Simulation summary

orthorhombic sodium iron hafnium oxide (NaFeHf2O6) in Amm2 / CHGNet 0.3.0 (machine-learned potential) (remark: not the ground state) / G_VRH 49.90 GPa / Hill-averaged Young's modulus 133.0 GPa / Voigt-Reuss-Hill Poisson ratio ν_VRH 0.333 / vL (polycrystal) 5.624 km s⁻¹ / transverse wave speed cT in a polycrystalline solid 2.813 km s⁻¹ / Debye temperature from elastic constants 389.8 K
CaIrO2S in P4/mmm / MACE-MPA-0 (machine-learned potential) / G_VRH 49.02 GPa / Hill-averaged Young's modulus 130.6 GPa / stiffness matrix element C11 284.3 GPa / stiffness matrix element C12 122.5 GPa / stiffness matrix element C13 82.54 GPa / stiffness matrix element C33 130.1 GPa
In3Al2As4P in R3m / MACE-MPA-0 (machine-learned potential) / G_VRH 25.28 GPa / Hill-averaged Young's modulus 66.83 GPa / stiffness matrix element C11 106.1 GPa / stiffness matrix element C12 46.11 GPa / stiffness matrix element C13 35.86 GPa / stiffness matrix element C33 115.4 GPa
rhombohedral indium gallium aluminum sulfide (In2GaAlS6) in R3 / SevenNet-0 (machine-learned potential) / G_VRH 11.95 GPa / Hill-averaged Young's modulus 33.75 GPa / stiffness matrix element C11 110.2 GPa / stiffness matrix element C12 74.73 GPa / stiffness matrix element C13 36.34 GPa / stiffness matrix element C33 81.80 GPa
monoclinic GeHf2N4 in Pm / PET-OMat-S (machine-learned potential) / G_VRH 37.59 GPa / Hill-averaged Young's modulus 102.2 GPa / Voigt-Reuss-Hill Poisson ratio ν_VRH 0.360 / vL (polycrystal) 4.785 km s⁻¹ / transverse wave speed cT in a polycrystalline solid 2.240 km s⁻¹ / Debye temperature from elastic constants 301.9 K
TaMoCo4 in F-43m / SevenNet-l3i5 (machine-learned potential) / G_VRH 94.14 GPa / Hill-averaged Young's modulus 248.0 GPa / stiffness matrix element C11 324.5 GPa / stiffness matrix element C12 176.9 GPa / stiffness matrix element C44 110.8 GPa / Voigt-Reuss-Hill Poisson ratio ν_VRH 0.317
orthorhombic lead calcium titanium oxide (PbCaTi2O6) in Pmm2 / MACE-MPA-0 (machine-learned potential) (remark: doubtful: it relaxed to a cell whose proportions differ from the given one's by over 8%) / G_VRH 41.97 GPa / Hill-averaged Young's modulus 106.8 GPa / Voigt-Reuss-Hill Poisson ratio ν_VRH 0.272 / vL (polycrystal) 5.035 km s⁻¹ / transverse wave speed cT in a polycrystalline solid 2.818 km s⁻¹ / Debye temperature from elastic constants 389.4 K
tetragonal Ba2AlNbO6 (barium aluminum niobate) in P4/mmm, at the lattice parameters of Pb2AlNbO6 / MACE-MPA-0 (machine-learned potential) / G_VRH 106.1 GPa / Hill-averaged Young's modulus 266.0 GPa / stiffness matrix element C11 332.1 GPa / stiffness matrix element C12 119.3 GPa / stiffness matrix element C13 117.9 GPa / stiffness matrix element C33 257.8 GPa
monoclinic Zn3Mg2STe4 in Cm / PET-MAD-S 1.6 (machine-learned potential) / G_VRH 19.95 GPa / Hill-averaged Young's modulus 52.19 GPa
Al4PN3 in P-43m / PET-MAD-S 1.6 (machine-learned potential) / G_VRH 101.1 GPa / Hill-averaged Young's modulus 253.0 GPa / stiffness matrix element C11 256.4 GPa / stiffness matrix element C12 125.7 GPa / stiffness matrix element C44 135.5 GPa / Voigt-Reuss-Hill Poisson ratio ν_VRH 0.251
trigonal Hg6SSe2Te3 in P3m1 / PET-OMat-S (machine-learned potential) / G_VRH 13.40 GPa / Hill-averaged Young's modulus 35.82 GPa / stiffness matrix element C11 58.39 GPa / stiffness matrix element C12 26.22 GPa / stiffness matrix element C13 23.72 GPa / stiffness matrix element C33 64.30 GPa
Ir3NiSi4 in R3 / PET-OMat-S (machine-learned potential) / G_VRH 60.52 GPa / Hill-averaged Young's modulus 166.3 GPa / stiffness matrix element C11 332.7 GPa / stiffness matrix element C12 180.3 GPa / stiffness matrix element C13 163.3 GPa / stiffness matrix element C33 308.2 GPa
FeInO3 in R32 / MACE-MPA-0 (machine-learned potential) / G_VRH 66.50 GPa / Hill-averaged Young's modulus 176.2 GPa
ZnSiO3 in Cm / SevenNet-l3i5 (machine-learned potential) / G_VRH 31.86 GPa / Hill-averaged Young's modulus 82.62 GPa / Voigt-Reuss-Hill Poisson ratio ν_VRH 0.296 / vL (polycrystal) 5.022 km s⁻¹ / transverse wave speed cT in a polycrystalline solid 2.701 km s⁻¹ / Debye temperature from elastic constants 406.7 K
monoclinic tantalum niobium titanium carbide (Ta2Nb2TiC5) in Cm / PET-OMAD-S (machine-learned potential) / G_VRH 152.8 GPa / Hill-averaged Young's modulus 387.6 GPa / Voigt-Reuss-Hill Poisson ratio ν_VRH 0.268 / vL (polycrystal) 6.913 km s⁻¹ / transverse wave speed cT in a polycrystalline solid 3.890 km s⁻¹ / Debye temperature from elastic constants 583.3 K
orthorhombic Hg5SSe2Te2 in Imm2 / Stillinger-Weber (force field) / G_VRH 16.68 GPa / Hill-averaged Young's modulus 44.95 GPa / Voigt-Reuss-Hill Poisson ratio ν_VRH 0.348 / vL (polycrystal) 2.964 km s⁻¹ / transverse wave speed cT in a polycrystalline solid 1.433 km s⁻¹ / Debye temperature from elastic constants 155.0 K
orthorhombic AlIn3Sb2P2 in Amm2 / PET-OMat-S+D3(BJ) (machine-learned potential) / G_VRH 25.59 GPa / Hill-averaged Young's modulus 66.26 GPa / Voigt-Reuss-Hill Poisson ratio ν_VRH 0.295 / empirically predicted hardness HV 3.863 GPa / vL (polycrystal) 4.225 km s⁻¹ / transverse wave speed cT in a polycrystalline solid 2.279 km s⁻¹
simple cubic tin / DFT-LDA / G_VRH 16.05 GPa / Hill-averaged Young's modulus 44.00 GPa / stiffness matrix element C11 130.2 GPa / stiffness matrix element C12 19.67 GPa / stiffness matrix element C44 4.59 GPa / Voigt-Reuss-Hill Poisson ratio ν_VRH 0.370; vs expt.: Sn (I41/amd): Young's modulus = 55 GPa (298 K); Sn (beta (white tin), I41/amd): Poisson's ratio = 0.33; Sn (β (tetragonal), I41/amd): shear modulus = 20.6 GPa
tetragonal PbHfSi2O8 in I-4m2 / MACE-MPA-0 (machine-learned potential) / G_VRH 76.86 GPa / Hill-averaged Young's modulus 202.2 GPa / stiffness matrix element C11 310.2 GPa / stiffness matrix element C12 57.23 GPa / stiffness matrix element C13 133.6 GPa / stiffness matrix element C33 425.6 GPa
Ti2Si3C5 in R3m / PET-MAD-S 1.6 (machine-learned potential) / G_VRH 106.9 GPa / Hill-averaged Young's modulus 269.2 GPa / stiffness matrix element C11 369.3 GPa / stiffness matrix element C12 91.72 GPa / stiffness matrix element C13 97.07 GPa / stiffness matrix element C33 365.9 GPa
MoSeO4 in Cmmm / PET-OMat-S (machine-learned potential) (remark: not the ground state) / G_VRH 62.88 GPa / Hill-averaged Young's modulus 168.6 GPa / Voigt-Reuss-Hill Poisson ratio ν_VRH 0.340 / vL (polycrystal) 6.862 km s⁻¹ / transverse wave speed cT in a polycrystalline solid 3.376 km s⁻¹ / Debye temperature from elastic constants 493.1 K
orthorhombic osmium cobalt nickel silicide (OsCoNiSi6) in Imm2 / MACE-MPA-0 (machine-learned potential) / G_VRH 31.06 GPa / Hill-averaged Young's modulus 87.83 GPa
Pd4GeSi3 in Pm / SevenNet-l3i5 (machine-learned potential) / G_VRH 32.35 GPa / Hill-averaged Young's modulus 90.36 GPa
wurtzite aluminum phosphide / DFT (r2SCAN) / G_VRH 50.13 GPa / Hill-averaged Young's modulus 126.9 GPa / stiffness matrix element C11 164.3 GPa / stiffness matrix element C12 61.52 GPa / stiffness matrix element C13 43.85 GPa
hexagonal intermetallic WCo in P-6m2 / SevenNet-0 (machine-learned potential) / G_VRH 65.25 GPa / Hill-averaged Young's modulus 184.2 GPa / stiffness matrix element C11 428.8 GPa / stiffness matrix element C12 352.1 GPa / stiffness matrix element C13 258.6 GPa / stiffness matrix element C33 541.2 GPa
antifluorite Mg2Sn in Fm-3m / DFT (r2SCAN) / G_VRH 36.38 GPa / Hill-averaged Young's modulus 86.64 GPa / stiffness matrix element C11 88.59 GPa / stiffness matrix element C12 25.73 GPa / stiffness matrix element C44 40.11 GPa; vs expt.: shear modulus = 34.2 GPa (single crystal, isotropic average of measured single-crystal elastic constants), C11 = 82.4 GPa (300 K), C12 = 20.8 GPa, C44 = 36.6 GPa (300 K)
rhombohedral ScAlO3 (scandium aluminate) in R-3, 64% unlike-species pairs, R3 ordering / SevenNet-0 (machine-learned potential) / G_VRH 92.00 GPa / Hill-averaged Young's modulus 238.2 GPa / maximum zone-centre vibrational frequency of the computational cell 736.8 cm^-1 / energy difference ΔE with respect to the R3c ordered configuration 10.41 meV per atom; vs expt.: ScAlO3 (perovskite, Pnma): shear modulus = 140 GPa (isotropic aggregate)
trigonal InBSb2 in P3m1 / PET-OMat-S (machine-learned potential) / G_VRH 15.50 GPa / Hill-averaged Young's modulus 41.79 GPa / stiffness matrix element C11 57.77 GPa / stiffness matrix element C12 25.46 GPa / stiffness matrix element C13 50.30 GPa / stiffness matrix element C33 98.63 GPa
stannite-type copper zinc germanium selenide / PBE+D3 / G_VRH 22.97 GPa / Hill-averaged Young's modulus 62.00 GPa / stiffness matrix element C11 86.37 GPa / stiffness matrix element C12 58.10 GPa / stiffness matrix element C13 60.81 GPa / stiffness matrix element C33 85.77 GPa
orthorhombic W2GeSiO8 in Cmm2 / MACE-MPA-0 (machine-learned potential) / G_VRH 104.9 GPa / Hill-averaged Young's modulus 268.4 GPa / Voigt-Reuss-Hill Poisson ratio ν_VRH 0.280 / vL (polycrystal) 6.621 km s⁻¹ / transverse wave speed cT in a polycrystalline solid 3.660 km s⁻¹ / Debye temperature from elastic constants 553.7 K
hexagonal gallium niobium carbide (GaNbC2) in P6_3mc / DFT (PBEsol) / G_VRH 58.28 GPa / Hill-averaged Young's modulus 155.7 GPa / stiffness matrix element C11 270.3 GPa / stiffness matrix element C12 124.5 GPa / stiffness matrix element C13 91.13 GPa
tetragonal lead tin hafnium oxide (PbSnHf2O6) in P4/mmm / MACE-MPA-0 (machine-learned potential) / G_VRH 77.33 GPa / Hill-averaged Young's modulus 201.6 GPa / stiffness matrix element C11 319.3 GPa / stiffness matrix element C12 95.78 GPa / stiffness matrix element C13 97.04 GPa / stiffness matrix element C33 319.9 GPa